First-principles data

MACE-MPA-0 (machine-learned potential) gives Ge₃Sc₂Se₃Te₃ (No. 12) (at 1 GPa) a volume of 26 Å³/atom.
PBE+D4 gives cubic lanthanum aluminium oxide (No. 221) (+2% biaxial strain parallel to (111)) a mean electron mass of 0.58 m_e.
PBE predicts that PbSi₃CGe₃ (No. 8) (remark: doubtful: it includes the strain energy of another functional's geometry) has an energy of formation of 0.3 eV/atom.
PBE gives rutile tin(IV) oxide (-0.75% strain applied along the [100] axis) a volume of 13 Å³/atom. When unstrained SnO2 (P42/mnm) is measured, the volume is 11.92 Å³/atom (diffraction).
LDA predicts that W₃Hf₄MoSi₈ (No. 6) has a volume of 15 Å³/atom.
PBEsol predicts that In2Ga5AlN8 (Cm) (+3% biaxial strain in the (100) plane) has a mean electron mass of 0.12 m_e.
PBE predicts that 3C-carborundum (No. 216) (-1.5% strain applied along the [001] axis) has a hole mass (harmonic mean over directions) of 0.490 m_e, an energy relative to the unstrained cell of 2.359 meV/atom and a uniaxial stress, positive in tension of -4.688 GPa. In the lab, unstrained SiC (3C, F-43m) shows a hole mass of 0.45 m_e.
PBE gives SbVAs2Cl2 (P-6m2) a net moment of 0.1 μB/atom.
PBEsol gives LiMg5O3F5 (R3m) a density of 2.909 g/cm³, a mean distance to the nearest neighbour of 1.988 Å, a lattice constant a of 6.069 Å, a lattice constant c of 14.57 Å and a mean distance from the Mg site to its first shell of neighbours of 2.039 Å.
PET-OMAD-S (machine-learned potential) predicts that LuGaAlN₃ (No. 44) has a volume of 10 Å³/atom.
PET-OMAD-S (machine-learned potential) predicts that niobium monophosphide (No. 225) has an elastic Debye temperature of 372.5 K.
PBEsol gives WMo2CrN4 (P3m1) (remark: doubtful) a density of states within about 0.2 eV of the Fermi level of 0.492 states/eV per atom.
GLLB-SC predicts that CaMg₂Sb₂ (No. 164) (-1.2% strain applied along the [11̄00] axis) has a hole mass (harmonic mean over directions) of 0.283 m_e.
r²SCAN+rVV10 predicts that CuPt-ordered GaAlAs₂ has a computed band gap of 1.4 eV.
PBEsol predicts that PbSbAsO6 (P312) (+1.2% biaxial strain in the (0001) plane) has a strain normal to the (0001) plane of -1.242 %.
PET-OMat-S (machine-learned potential) gives La₃Ti₂N₃O₄ (No. 119) (at 8 GPa) a volume of 13 Å³/atom.
EAM (force field) gives Fe₇Ni (No. 12) a bulk modulus of 189 GPa.
PBEsol gives K4PtNiH4 (P4/mmm) (-1% uniaxial strain along [110]) a lattice constant a of 4.007 Å, a lattice constant c of 12.00 Å, a density of 3.570 g/cm³, a mean distance to the nearest neighbour of 2.076 Å, a shortest distance from Ni to its first shell of neighbours of 1.565 Å and a longest distance from Ni to its first shell of neighbours of 1.565 Å.
PBEsol predicts that Co₄GeSi₃ (No. 146) (+1% biaxial strain parallel to (101̄0)) has an energy relative to the unstrained cell of 2.741 meV/atom and a mean in-plane stress, positive in tension of 4.015 GPa.
PBE predicts that NbNiSi₄ (No. 22) (at 2 GPa) has a volume of 14 Å³/atom.
LDA gives HfPtS₄ (No. 10) a volume of 19 Å³/atom.
MACE-MPA-0 (machine-learned potential) gives L12 Ni3Mn (Pm-3m) (+1% biaxial strain in the (111) plane) a volume of 12 Å³/atom. Measurements on unstrained Ni3Mn (Pm-3m) find a volume of 11.60 Å³/atom (diffraction).
r2SCAN gives anatase TiO2 (I41/amd) a hole mass (harmonic mean over directions) of 1.461 m_e. Experimentally, it has a hole mass of 0.8 m_e (anatase, 298 K).
PBE gives gamma-TiCu (P4/nmm) an energy of formation of -0.1 eV/atom. In experiments on it, the formation enthalpy is -22.2 kJ/mol (powder, calorimetry).
r2SCAN gives cubic perovskite potassium trifluoromanganate (No. 221) an elastic Debye temperature of 412.0 K. As measured, it has a Debye temperature of 408.7 K (perovskite, single crystal, 298 K, from elastic constants, from Hill average velocities, ultrasonic pulse).
PBE predicts that a sheet of WReS4 has a work function of 4.3 eV.
Stillinger-Weber (force field) gives Cd₄ZnS₃Se₂ (No. 160) (+1.6% biaxial strain parallel to (0001)) a volume of 25 Å³/atom.
PBE predicts that Ti₃Pd₄NiSi₈ (No. 6) (-1% strain applied along the [100] axis) has a volume of 15 Å³/atom.
PBEsol predicts that wurtzite lithium chloride (-0.8% biaxial strain parallel to (0001)) has a lattice constant a of 3.851 Å, a lattice constant c of 6.223 Å, a density of 1.762 g/cm³, a mean distance to the nearest neighbour of 2.348 Å, a shortest distance from Li to its first shell of neighbours of 2.348 Å and a longest distance from Li to its first shell of neighbours of 2.357 Å. As measured, LiCl (P63mc) has a = 3.852, c = 6.118 Å (film, 223 K, powder X-ray diffraction). As measured, unstrained LiCl (Fm-3m) has a density of 2.07 g/cm³ (theoretical density).
r²SCAN+rVV10 gives W₂SeTe₃ (No. 156) a computed band gap of 0.7 eV.
HSE03 gives an ultrathin sheet of SnAsSe₃ (+2.4% in-plane uniaxial strain perpendicular to the shortest lattice vector) a computed smallest direct gap of 1.158 eV.
r2SCAN gives HfZr3N4 (C2/m) (+2.4% uniaxial strain along [100]) a computed band gap of 0.0 eV.